First-principles data

Formula	Symmetry	Case	Functional	Theoretical electronic band gap [eV]	measured
AgAu3Cu2Sn2	Pm	(001) biaxial strain, ε = -1.5%	DFT (PBE)	0.00	-
MgZn2O3	P3m1	P3m1 site ordering, fraction of unlike pairs = 17%	PBE0	3.52	MgZn2O3 (alloy, P63mc): band gap 3.99 eV (film, optical transmission)
Hg4SnSe5	I4/mmm	-	DFT (PBEsol)	0.00	-
Fe2SeTe	-	sheet	DFT (PBE)	0.00	-
HfSSe	P3m1	-	GW (G0W0@PBE)	1.26	-
3R-MoSSe	R3m	(0001) biaxial strain, ε = +2%	DFT (PBE)	0.59	MoSSe (P3m1): band gap 1.96 eV (film, 1 layer, 13 K, scanning tunnelling spectroscopy)
BiRuO3	R3c	-	TPSS	0.00	-
CaCu5-type YCo5	-	(0001) biaxial strain, ε = -1.5%	DFT (PBEsol)	0.00	-